Relaxed structures from a DFT study of C on Al's site in Al2O3 (R-3c)

They can include metastable forms and reference structures, such as a clean host or a free molecule. Learned potentials proposed many of the starting structures, and made any amorphous part.

A periodic cell (Al31CO48, charge -1), relaxed in r2SCAN with forces of up to 0.23 eV/Å left:
80
Lattice="-4.7595 -8.2436 0 -9.5189 0 0 -4.7595 -2.7479 -8.6638" pbc="T T T"
Al -9.553 -8.222 -8.451
Al -7.138 -4.168 -8.451
Al -11.857 -4.103 -8.451
Al -14.275 -8.245 -8.388
C -4.758 -2.75 -8.15
O -8.74 -9.8 -7.67
O -13.632 -4.016 -7.671
O -6.177 -2.672 -7.67
O -13.293 -9.637 -7.569
O -15.971 -8.399 -7.569
O -11.171 -8.349 -7.562
O -8.798 -6.779 -7.562
O -13.563 -6.695 -7.568
O -10.987 -5.479 -7.561
O -6.218 -5.505 -7.561
O -8.764 -4.231 -7.561
O -11.159 -2.636 -7.562
Al -11.92 -6.856 -6.699
Al -7.138 -6.9 -6.699
Al -9.492 -2.737 -6.698
Al -16.717 -9.721 -6.196
Al -11.778 -9.619 -6.196
Al -9.516 -5.497 -6.232
Al -14.334 -5.394 -6.194
O -14.992 -9.733 -5.397
O -7.886 -8.162 -5.429
O -12.632 -8.122 -5.397
O -15.206 -6.882 -5.397
O -10.45 -6.847 -5.395
O -12.638 -5.579 -5.428
O -7.88 -5.632 -5.394
O -10.22 -4.015 -5.395
O -8.024 -2.753 -5.429
O -10.282 -9.648 -5.285
O -5.541 -4.085 -5.285
O -12.728 -2.76 -5.286
Al -14.276 -8.245 -4.48
Al -9.521 -8.237 -4.54
Al -11.888 -4.123 -4.54
Al -7.142 -4.131 -4.54
Al -4.757 -2.75 -4.276
Al -11.908 -6.874 -4.068
Al -7.128 -6.88 -4.068
Al -9.512 -2.738 -4.068
O -6.228 -8.251 -3.228
O -10.954 -8.203 -3.212
O -13.545 -6.968 -3.228
O -8.774 -6.973 -3.227
O -11.167 -5.4 -3.227
O -6.455 -5.388 -3.212
O -8.609 -4.117 -3.226
O -3.834 -4.134 -3.22
O -11.14 -2.898 -3.213
O -6.417 -2.856 -3.221
O -8.777 -1.272 -3.229
O -4.019 -1.257 -3.221
Al -9.517 -5.498 -2.387
Al -4.782 -5.489 -2.443
Al -7.117 -1.358 -2.443
Al -2.372 -1.402 -2.443
Al -9.493 -8.266 -1.921
Al -11.926 -4.132 -1.921
Al -7.13 -4.091 -1.921
Al -14.275 -8.244 -1.605
O -12.475 -8.342 -1.141
O -10.199 -6.768 -1.052
O -5.575 -6.639 -1.142
O -8.076 -5.452 -1.052
O -10.275 -4.273 -1.052
O -5.495 -4.203 -1.06
O -3.131 -2.664 -1.06
O -10.499 -1.511 -1.141
O -5.646 -1.383 -1.061
O -7.845 -8.356 -1.048
O -12.827 -5.515 -1.049
O -7.877 -2.621 -1.048
Al -11.844 -6.868 -0.254
Al -7.165 -6.827 -0.255
Al -9.541 -2.795 -0.255
Al -4.758 -2.749 -0.228

A periodic cell (Al75CO114, charge -1), relaxed in r2SCAN with forces of up to 0.14 eV/Å left:
190
Lattice="7.1392 9.6176 4.3319 11.8987 -1.3739 -4.3319 -4.7595 10.9915 -4.3319" pbc="T T T"
C 7.141 9.617 -8.192
O 7.787 8.348 -7.7
O 5.718 9.692 -7.7
O 7.918 10.812 -7.7
Al 7.088 6.994 -6.222
Al 9.439 10.883 -6.222
Al 4.898 10.974 -6.223
O 8.779 4.255 -5.428
O 6.214 5.504 -5.424
O 10.966 5.514 -5.418
O 4.023 6.75 -5.403
O 8.778 6.79 -5.445
O 1.675 8.356 -5.418
O 11.184 8.351 -5.403
O 3.874 9.613 -5.445
O 1.679 10.88 -5.428
O 11.166 10.871 -5.424
O 8.772 12.449 -5.445
O 4.043 12.477 -5.424
O 10.966 13.717 -5.428
O 6.216 13.752 -5.403
O 8.783 14.982 -5.418
O 6.362 8.286 -5.292
O 8.684 9.608 -5.292
O 6.378 10.958 -5.291
Al 7.131 4.136 -4.583
Al 11.89 4.141 -4.577
Al 0.024 8.243 -4.577
Al 11.893 12.35 -4.583
Al 2.399 12.367 -4.584
Al 9.509 16.468 -4.577
Al 4.766 8.243 -4.54
Al 9.52 8.247 -4.54
Al 7.139 12.363 -4.54
Al 7.142 9.617 -4.274
Al 11.863 1.4 -4.144
Al 4.761 5.501 -4.087
Al 9.508 5.504 -4.097
Al -2.337 9.637 -4.144
Al 2.395 9.623 -4.097
Al 11.895 9.614 -4.087
Al 4.766 13.736 -4.086
Al 9.52 13.724 -4.097
Al 11.896 17.815 -4.144
O 8.137 -0.031 -3.272
O 10.257 1.257 -3.257
O 12.614 2.836 -3.257
O 7.876 2.861 -3.255
O 5.683 4.12 -3.253
O 10.435 4.122 -3.252
O 7.864 5.389 -3.254
O -1.468 8.269 -3.257
O 0.735 9.513 -3.253
O -1.657 11.099 -3.257
O 3.119 11.105 -3.254
O 12.631 11.104 -3.253
O 0.922 12.358 -3.255
O 10.441 12.357 -3.253
O -1.713 13.579 -3.27
O 3.108 13.628 -3.252
O 12.625 13.633 -3.255
O 10.253 15.217 -3.253
O 14.999 15.304 -3.271
O 12.824 16.496 -3.256
O 10.277 17.747 -3.257
O 3.104 5.38 -3.245
O 12.627 5.375 -3.249
O 0.724 6.988 -3.249
O 5.461 6.952 -3.192
O 10.254 6.969 -3.249
O 3.292 8.245 -3.249
O 8.074 8.24 -3.222
O 12.829 8.24 -3.245
O 5.482 9.498 -3.222
O 10.289 9.495 -3.192
O 7.868 11.115 -3.221
O 5.673 12.405 -3.192
O 7.879 13.637 -3.249
O 5.491 15.232 -3.245
O 8.072 16.489 -3.249
Al 4.774 2.745 -2.411
Al 9.521 2.738 -2.396
Al 14.259 2.707 -2.409
Al -2.402 6.908 -2.408
Al 2.382 6.874 -2.405
Al 7.138 6.892 -2.408
Al 11.896 6.867 -2.405
Al -0.007 10.995 -2.397
Al 4.782 10.983 -2.41
Al 9.504 10.977 -2.407
Al 14.276 11.003 -2.411
Al 2.373 15.103 -2.411
Al 7.144 15.11 -2.405
Al 11.908 15.118 -2.397
Al 9.567 19.237 -2.408
Al 4.79 -0.013 -1.943
Al 2.375 4.119 -1.928
Al 7.146 4.129 -1.93
Al 11.892 4.113 -1.924
Al 14.286 8.239 -1.929
Al -0.001 8.255 -1.924
Al 4.777 8.254 -1.915
Al 9.504 8.251 -1.915
Al 7.143 12.346 -1.915
Al 2.385 12.356 -1.93
Al 11.892 12.366 -1.93
Al 16.656 12.397 -1.944
Al -0.024 16.468 -1.943
Al 4.763 16.494 -1.928
Al 9.532 16.484 -1.924
O 4.067 1.483 -1.094
O 1.447 2.744 -1.081
O 6.228 2.75 -1.088
O 4.027 4 -1.081
O 8.791 4.013 -1.082
O -0.733 4.06 -1.102
O 1.644 5.606 -1.086
O 6.417 5.597 -1.079
O 11.177 5.603 -1.081
O 15.891 5.577 -1.102
O 3.828 6.87 -1.078
O 8.604 6.862 -1.071
O 13.363 6.862 -1.086
O 1.647 8.129 -1.081
O 11.178 8.121 -1.077
O 15.941 8.123 -1.081
O 4.024 9.728 -1.072
O 13.563 9.729 -1.082
O 1.462 10.99 -1.082
O 6.218 10.99 -1.05
O 10.986 11 -1.079
O 15.723 11.022 -1.095
O 4.021 12.256 -1.079
O 8.795 12.261 -1.071
O 13.544 12.26 -1.087
O 1.65 13.841 -1.087
O 11.169 13.849 -1.082
O 6.419 13.861 -1.077
O 3.833 15.124 -1.082
O 8.6 15.12 -1.081
O 1.634 16.348 -1.094
O 6.416 16.383 -1.086
O 4.036 17.985 -1.081
O 6.265 19.215 -1.102
O 6.414 8.131 -1.049
O 8.792 9.73 -1.05
Al 2.424 1.378 -0.279
Al 4.761 5.489 -0.254
Al 11.907 9.62 -0.254
Al 16.635 9.652 -0.28
Al 4.756 13.743 -0.254
Al 2.365 17.822 -0.279
Al 9.523 5.494 -0.241
Al 2.379 9.617 -0.242
Al 7.141 9.617 -0.154
Al 9.521 13.741 -0.241
Al 4.755 2.733 0.24
Al 2.38 6.858 0.238
Al 7.14 6.872 0.244
Al 11.911 6.873 0.238
Al 4.764 10.991 0.241
Al 9.519 10.989 0.243
Al 14.295 10.993 0.239
Al 2.372 15.125 0.24
Al 7.132 15.12 0.238
O 5.474 4.21 1.082
O 3.283 5.465 1.075
O 8.059 5.493 1.091
O 5.466 6.724 1.056
O 10.258 6.757 1.08
O 3.106 8.348 1.079
O 7.868 8.34 1.107
O 12.666 8.352 1.074
O 5.671 9.627 1.106
O 10.485 9.614 1.056
O 3.11 10.884 1.091
O 7.883 10.886 1.107
O 12.657 10.878 1.082
O 5.472 12.515 1.055
O 10.254 12.474 1.091
O 8.059 13.747 1.08
O 3.291 13.765 1.082
O 5.474 15.035 1.075
Al 4.767 8.229 1.88
Al 9.531 8.256 1.88
Al 7.125 12.368 1.88
Al 7.141 9.618 2.678
O 6.151 8.098 3.158
O 8.951 9.52 3.158
O 6.32 11.234 3.158

A periodic cell (Al31CO48, charge -3), relaxed in r2SCAN with forces of up to 0.31 eV/Å left:
80
Lattice="-4.7595 -8.2436 0 -9.5189 0 0 -4.7595 -2.7479 -8.6638" pbc="T T T"
Al -9.725 -8.068 -8.488
Al -14.268 -8.257 -8.433
Al -11.841 -4.17 -8.443
Al -7.158 -4.163 -8.433
O -11.394 -8.254 -7.69
O -13.548 -4.259 -7.738
O -6.412 -2.623 -7.743
O -13.377 -9.648 -7.62
O -15.905 -8.385 -7.619
O -13.596 -6.754 -7.611
O -8.779 -6.709 -7.626
O -10.967 -5.529 -7.594
O -6.24 -5.516 -7.58
O -8.783 -4.252 -7.605
O -11.039 -2.727 -7.617
C -8.51 -9.87 -7.471
O -9.339 -9.007 -7.039
Al -11.983 -6.866 -6.729
Al -7.107 -6.92 -6.73
Al -9.462 -2.77 -6.74
Al -11.806 -9.663 -6.274
Al -9.514 -5.526 -6.275
Al -14.307 -5.387 -6.275
Al -16.592 -9.739 -6.156
O -12.608 -5.58 -5.494
O -8.022 -2.826 -5.51
O -14.948 -9.776 -5.426
O -12.627 -8.143 -5.447
O -7.814 -8.145 -5.422
O -15.178 -6.874 -5.447
O -10.432 -6.895 -5.437
O -7.874 -5.639 -5.426
O -10.226 -4.055 -5.411
O -5.51 -4.11 -5.304
O -12.714 -2.769 -5.257
O -10.407 -9.712 -5.187
Al -9.491 -8.296 -4.617
Al -7.121 -4.15 -4.584
Al -11.889 -4.16 -4.546
Al -14.248 -8.261 -4.398
Al -4.765 -2.786 -4.238
Al -11.88 -6.916 -4.124
Al -7.112 -6.91 -4.123
Al -9.495 -2.777 -4.117
O -6.266 -8.27 -3.356
O -13.479 -6.935 -3.367
O -8.721 -1.371 -3.382
O -8.794 -7.001 -3.293
O -11.154 -5.415 -3.27
O -8.594 -4.172 -3.29
O -4.007 -1.286 -3.252
O -10.989 -8.224 -3.191
O -6.417 -5.458 -3.2
O -3.825 -4.178 -3.212
O -11.109 -2.892 -3.198
O -6.423 -2.907 -3.234
Al -4.726 -5.658 -2.437
Al -9.512 -5.532 -2.442
Al -7.227 -1.369 -2.445
Al -2.28 -1.329 -2.439
Al -9.516 -8.303 -1.995
Al -7.122 -4.133 -1.985
Al -11.931 -4.142 -1.935
O -7.884 -8.37 -1.131
O -10.208 -6.787 -1.117
O -8.092 -5.502 -1.138
O -10.267 -4.277 -1.103
O -5.493 -4.193 -1.118
O -7.87 -2.695 -1.118
O -3.094 -2.649 -1.091
O -5.669 -1.407 -1.108
O -12.591 -8.411 -1.025
O -5.498 -6.735 -0.974
O -12.821 -5.546 -1.037
O -10.441 -1.4 -1.004
Al -11.792 -6.925 -0.254
Al -7.223 -6.873 -0.27
Al -9.509 -2.822 -0.267
Al -4.734 -2.721 -0.277
Al -14.273 -8.285 -0.162

A periodic cell (Al31CO48, atomic moments summing to 0.7 μB), relaxed in r2SCAN with forces of up to 0.32 eV/Å left:
80
Lattice="-4.7595 -8.2436 0 -9.5189 0 0 -4.7595 -2.7479 -8.6638" pbc="T T T"
Al -14.275 -8.245 -8.385
Al -9.551 -8.23 -8.449
Al -7.132 -4.16 -8.449
Al -11.866 -4.1 -8.45
C -4.757 -2.748 -7.826
O -8.78 -9.828 -7.608
O -13.28 -9.645 -7.572
O -15.984 -8.407 -7.572
O -11.169 -8.362 -7.574
O -8.799 -6.783 -7.57
O -13.563 -6.682 -7.571
O -10.988 -5.475 -7.57
O -6.21 -5.495 -7.574
O -8.762 -4.233 -7.57
O -13.636 -3.967 -7.608
O -6.133 -2.694 -7.608
O -11.172 -2.634 -7.574
Al -11.912 -6.852 -6.717
Al -7.145 -6.895 -6.716
Al -9.493 -2.745 -6.716
Al -16.698 -9.713 -6.181
Al -11.795 -9.609 -6.181
Al -9.517 -5.497 -6.231
Al -14.336 -5.416 -6.18
O -14.986 -9.734 -5.418
O -7.885 -8.161 -5.43
O -12.633 -8.115 -5.418
O -15.21 -6.887 -5.418
O -10.451 -6.851 -5.399
O -12.639 -5.58 -5.43
O -7.877 -5.629 -5.399
O -10.223 -4.012 -5.398
O -8.027 -2.753 -5.43
O -10.288 -9.652 -5.284
O -5.532 -4.087 -5.284
O -12.73 -2.753 -5.284
Al -14.276 -8.246 -4.576
Al -9.523 -8.239 -4.541
Al -11.889 -4.122 -4.541
Al -7.139 -4.131 -4.541
Al -4.757 -2.75 -4.262
Al -11.903 -6.866 -4.081
Al -7.137 -6.879 -4.08
Al -9.51 -2.746 -4.08
O -6.215 -8.259 -3.249
O -10.976 -8.195 -3.196
O -13.559 -6.975 -3.249
O -8.775 -6.978 -3.228
O -11.169 -5.398 -3.228
O -6.449 -5.412 -3.196
O -8.605 -4.115 -3.227
O -3.829 -4.126 -3.213
O -11.124 -2.883 -3.195
O -6.414 -2.865 -3.213
O -8.776 -1.257 -3.249
O -4.028 -1.257 -3.213
Al -9.516 -5.497 -2.396
Al -4.777 -5.481 -2.435
Al -7.113 -1.366 -2.436
Al -2.381 -1.4 -2.435
Al -9.491 -8.261 -1.921
Al -14.276 -8.245 -1.922
Al -11.923 -4.136 -1.921
Al -7.135 -4.093 -1.921
O -12.594 -8.342 -1.106
O -10.199 -6.769 -1.054
O -5.515 -6.74 -1.106
O -8.074 -5.452 -1.054
O -10.276 -4.271 -1.054
O -5.494 -4.228 -1.063
O -3.108 -2.648 -1.063
O -10.441 -1.41 -1.105
O -5.669 -1.371 -1.063
O -7.835 -8.353 -1.042
O -12.83 -5.526 -1.042
O -7.884 -2.613 -1.041
Al -11.842 -6.88 -0.273
Al -7.156 -6.82 -0.273
Al -9.552 -2.792 -0.273
Al -4.757 -2.749 -0.233

A periodic cell (Al31CO48, charge -1), relaxed in HSE06 with forces of up to 0.30 eV/Å left:
80
Lattice="-4.7595 -8.2436 0 -9.5189 0 0 -4.7595 -2.7479 -8.6638" pbc="T T T"
Al -9.553 -8.225 -8.45
Al -7.136 -4.163 -8.45
Al -11.862 -4.101 -8.452
Al -14.277 -8.245 -8.383
C -4.756 -2.748 -8.151
O -8.742 -9.806 -7.671
O -13.637 -4.009 -7.672
O -6.167 -2.671 -7.671
O -13.29 -9.636 -7.568
O -15.974 -8.401 -7.568
O -11.172 -8.349 -7.561
O -8.798 -6.781 -7.563
O -13.563 -6.695 -7.568
O -10.988 -5.475 -7.564
O -6.219 -5.504 -7.563
O -8.763 -4.232 -7.562
O -11.16 -2.636 -7.562
Al -11.919 -6.853 -6.7
Al -7.139 -6.9 -6.7
Al -9.491 -2.737 -6.7
Al -16.715 -9.727 -6.192
Al -11.776 -9.617 -6.193
Al -9.517 -5.498 -6.234
Al -14.339 -5.395 -6.194
O -14.989 -9.735 -5.398
O -7.887 -8.166 -5.434
O -12.63 -8.119 -5.398
O -15.209 -6.884 -5.397
O -10.452 -6.847 -5.394
O -12.642 -5.577 -5.433
O -7.881 -5.634 -5.395
O -10.217 -4.014 -5.395
O -8.023 -2.753 -5.432
O -10.28 -9.649 -5.283
O -5.54 -4.084 -5.284
O -12.731 -2.763 -5.283
Al -14.276 -8.246 -4.479
Al -9.521 -8.236 -4.541
Al -11.885 -4.125 -4.54
Al -7.142 -4.133 -4.541
Al -4.758 -2.75 -4.274
Al -11.91 -6.87 -4.069
Al -7.13 -6.882 -4.069
Al -9.511 -2.737 -4.068
O -10.954 -8.2 -3.211
O -6.224 -8.248 -3.227
O -13.545 -6.972 -3.225
O -8.775 -6.973 -3.225
O -11.166 -5.399 -3.225
O -6.456 -5.39 -3.21
O -8.608 -4.116 -3.226
O -3.829 -4.13 -3.22
O -11.14 -2.899 -3.209
O -6.418 -2.862 -3.219
O -8.779 -1.269 -3.226
O -4.025 -1.254 -3.219
Al -9.516 -5.497 -2.389
Al -4.778 -5.487 -2.449
Al -7.117 -1.361 -2.449
Al -2.374 -1.397 -2.45
Al -9.492 -8.266 -1.919
Al -11.927 -4.135 -1.919
Al -7.131 -4.092 -1.919
Al -14.277 -8.246 -1.592
O -12.472 -8.344 -1.147
O -10.199 -6.764 -1.051
O -5.575 -6.634 -1.147
O -5.493 -4.206 -1.06
O -3.127 -2.66 -1.06
O -7.877 -2.62 -1.05
O -10.504 -1.517 -1.146
O -5.65 -1.385 -1.06
O -7.844 -8.357 -1.05
O -12.829 -5.517 -1.049
O -8.079 -5.455 -1.049
O -10.272 -4.273 -1.05
Al -11.847 -6.87 -0.254
Al -7.162 -6.831 -0.253
Al -9.538 -2.793 -0.252
Al -4.756 -2.75 -0.228

A periodic cell (Al31CO48, charge -1), relaxed in DD-RSH-CAM with forces of up to 0.12 eV/Å left:
80
Lattice="-4.7595 -8.2436 0 -9.5189 0 0 -4.7595 -2.7479 -8.6638" pbc="T T T"
Al -9.561 -8.222 -8.458
Al -7.135 -4.171 -8.458
Al -11.855 -4.096 -8.46
Al -14.277 -8.245 -8.395
C -4.756 -2.749 -8.163
O -8.757 -9.823 -7.703
O -13.644 -3.989 -7.704
O -6.147 -2.675 -7.703
O -13.29 -9.636 -7.572
O -15.974 -8.401 -7.571
O -11.174 -8.354 -7.554
O -8.802 -6.781 -7.562
O -13.564 -6.694 -7.57
O -10.986 -5.472 -7.563
O -6.213 -5.503 -7.556
O -8.761 -4.235 -7.561
O -11.163 -2.632 -7.555
Al -7.145 -6.907 -6.697
Al -11.922 -6.845 -6.697
Al -9.481 -2.738 -6.697
Al -16.7 -9.732 -6.182
Al -11.78 -9.602 -6.182
Al -9.517 -5.498 -6.233
Al -14.352 -5.406 -6.182
O -14.98 -9.741 -5.394
O -7.89 -8.172 -5.438
O -12.63 -8.108 -5.395
O -15.218 -6.889 -5.393
O -10.456 -6.846 -5.394
O -12.646 -5.571 -5.436
O -7.881 -5.638 -5.395
O -10.214 -4.011 -5.396
O -8.016 -2.752 -5.436
O -10.289 -9.649 -5.269
O -5.536 -4.091 -5.269
O -12.727 -2.755 -5.268
Al -14.275 -8.246 -4.464
Al -9.522 -8.237 -4.536
Al -11.885 -4.123 -4.536
Al -7.141 -4.133 -4.536
Al -4.758 -2.75 -4.278
Al -11.908 -6.871 -4.067
Al -7.131 -6.88 -4.067
Al -9.512 -2.738 -4.067
O -6.231 -8.251 -3.238
O -10.951 -8.202 -3.212
O -13.545 -6.963 -3.237
O -8.777 -6.974 -3.228
O -11.166 -5.397 -3.229
O -6.456 -5.386 -3.211
O -8.606 -4.117 -3.229
O -3.824 -4.137 -3.214
O -11.143 -2.901 -3.211
O -6.427 -2.862 -3.213
O -8.773 -1.274 -3.237
O -4.02 -1.247 -3.213
Al -9.516 -5.497 -2.39
Al -4.781 -5.491 -2.449
Al -7.119 -1.356 -2.45
Al -2.369 -1.398 -2.449
Al -9.49 -8.269 -1.921
Al -11.931 -4.136 -1.92
Al -7.131 -4.089 -1.92
Al -14.277 -8.246 -1.56
O -12.468 -8.345 -1.146
O -10.2 -6.763 -1.053
O -5.575 -6.63 -1.146
O -8.079 -5.457 -1.051
O -10.27 -4.273 -1.052
O -5.494 -4.204 -1.057
O -3.129 -2.662 -1.057
O -10.507 -1.519 -1.145
O -5.647 -1.384 -1.057
O -7.844 -8.358 -1.048
O -12.83 -5.517 -1.047
O -7.876 -2.619 -1.048
Al -11.846 -6.868 -0.252
Al -7.163 -6.831 -0.252
Al -9.538 -2.794 -0.252
Al -4.756 -2.75 -0.227
